Simulation summary

Within r2SCAN, kappa-phase Hf9Mo4Fe is found to have a bulk modulus of 136 GPa.

Ba8Sr23NiO32 (Pmmm, #47) was studied in r2SCAN, where its bulk modulus equals 85 GPa.

TbMgGa3 (I-4m2, #119) was studied in r2SCAN, where its bulk modulus equals 72 GPa.

Within r2SCAN+rVV10, La5Ge4 (Pnma, #62) is found to have a bulk modulus of 58 GPa.

La9Ni5O19 (Fmm2) was studied in r2SCAN, where its bulk modulus equals 133 GPa.

Within r2SCAN+rVV10, Mg2ZnAs2 (P3m1) is found to have a bulk modulus of 65 GPa.

normal spinel magnesium orthotitanate was studied in r2SCAN, where its bulk modulus equals 167 GPa. In experiments on it, the bulk modulus is 148 GPa (cubic inverse spinel, powder, 300 K, high-pressure XRD).

Within r2SCAN+rVV10, Zn3TeSe2 (Imm2, #44) is found to have a bulk modulus of 62 GPa.